{"formula": "Bi2O2Te", "sg": "I4/mmm", "xc": "HSE", "calculated bandgap energy [eV]": 0.34}
{"formula": "CaGa2P2", "sg": "P63/mmc", "case": "start: r²SCAN", "xc": "G₀W₀@r2SCAN", "smallest direct energy gap from single-shot GW with r²SCAN orbitals and eigenvalues [eV]": 1.68, "E_g,dir − E_g (G0W0 on r2SCAN) [eV]": 0.66}
{"formula": "Bi2Sb2Te3Se3", "sg": "R3m", "xc": "r2SCAN+D4", "modulus of rigidity (G) [GPa]": 19, "Young's modulus (Y) [GPa]": 46}
{"formula": "SrMg2(PO4)2", "sg": "P21/c", "xc": "HSE", "magnetization M [μ_B/atom]": 0.00}
{"formula": "Y2ReC2", "sg": "Pnma", "xc": "r²SCAN", "elongation of the Wulff shape": 1.07, "flatness of the Wulff polyhedron": 1.102, "proportion of the equilibrium particle surface occupied by the dominant facet type [%]": 37, "area-averaged γ of the equilibrium crystal shape (ECS) [J/m2]": 1.75, "E_f of a 5 nm nanoparticle [eV/atom]": -0.313, "ECS sphericity": 0.92}
{"formula": "MgHf3Fe8", "sg": "R3m", "xc": "GGA-PBEsol", "magnetization M [μ_B/atom]": 0.96}
{"formula": "GaSn2Bi", "sg": "I-42d", "xc": "GGA-PBEsol", "mass density [g/cc]": 6.41, "energy above the lowest-energy combination of other phases [meV/atom]": 80, "N(E_F) [per eV per atom]": 0.13}
{"formula": "GeNb2O6", "sg": "C2/c", "case": "Mo incorporated on the Nb sublattice (Mo_Nb)", "xc": "r2SCAN, against HSE06's band edges", "donor transition level below the conduction band minimum [eV]": 1.18, "acceptor ionization energy ΔE_A from the valence band edge [eV]": 1.95, "min(E_T − E_V, E_C − E_T) for the deepest defect level [eV]": 1.18, "photon energy ħω_max at the maximum of the defect emission band [eV]": 0.91, "classical capture barrier height in the configuration coordinate diagram [eV]": 0.32}
{"formula": "CeCu3Al2", "sg": "Cmmm", "xc": "r²SCAN", "formation enthalpy [eV/atom]": -0.40}
{"formula": "SrSCl", "sg": "Cmce", "xc": "DD-r2SCANH with spin-orbit coupling", "calculated bandgap energy [eV]": 4.09}
{"formula": "SrLaPt8B2", "sg": "P6/mmm", "case": "(10-11) face", "xc": "r²SCAN", "work function [eV]": 4.16}
{"formula": "Mn3(PO4)2", "sg": "P21/c", "xc": "r2SCAN+rVV10", "modulus of rigidity (G) [GPa]": 36, "Young's modulus (Y) [GPa]": 95}
{"formula": "sinoite (Si2ON2)", "xc": "HSE", "formation enthalpy [eV/atom]": -1.74, "measured": "formation enthalpy = -888 kJ/mol (powder, 298.15 K, Knudsen-cell mass spectrometry)"}
{"formula": "rocksalt NaBr", "xc": "r2SCAN+rVV10", "magnetization M [μ_B/atom]": 0.00}
{"formula": "SnSeS", "sg": "P21/c", "xc": "r2SCAN+rVV10, without spin-orbit coupling, over all directions", "m_e* [m_0]": 0.30}
{"formula": "VFeAs2", "sg": "P21/m", "xc": "r²SCAN", "mass density [g/cc]": 6.99, "energy above the lowest-energy combination of other phases [meV/atom]": 35, "cohesive energy (E_coh) [eV/atom]": 4.12, "N(E_F) [per eV per atom]": 0.49}
{"formula": "SbAsSe3", "sg": "Pnma", "case": "neutral missing Se atom (V_Se), Se-rich", "xc": "r2SCAN+rVV10", "formation enthalpy [eV]": 1.38}
{"formula": "NaSr15Co8Nb8O48", "sg": "F-43m", "xc": "r2SCAN+U", "bulk modulus B_0 [GPa]": 185}
{"formula": "Ac2BiO2", "sg": "I4/mmm", "xc": "r²SCAN", "modulus of rigidity (G) [GPa]": 29, "Young's modulus (Y) [GPa]": 75}
{"formula": "Au5Ga2", "sg": "Pnma", "xc": "r²SCAN", "mass density [g/cc]": 14.49, "energy above the lowest-energy combination of other phases [meV/atom]": 20, "cohesive energy (E_coh) [eV/atom]": 3.34, "N(E_F) [per eV per atom]": 0.28}
{"formula": "NaSCN", "sg": "Pnma", "xc": "HSE", "calculated smallest direct gap [eV]": 5.46}
{"formula": "FeCoSb4", "sg": "P2/m", "xc": "r²SCAN", "atomic volume [Å³/atom]": 20.3}
{"formula": "TbIBr2", "sg": "C2/m", "case": "(001) face", "xc": "HSE06, as a correction to r2SCAN+rVV10", "remark": "4f levels left out", "IP_HSE06 [eV]": 7.51, "electron affinity χ calculated with HSE06 [eV]": 3.41}
{"formula": "A15 Nb3Te", "xc": "DFT-LDA", "modulus of rigidity (G) [GPa]": 97, "Young's modulus (Y) [GPa]": 249}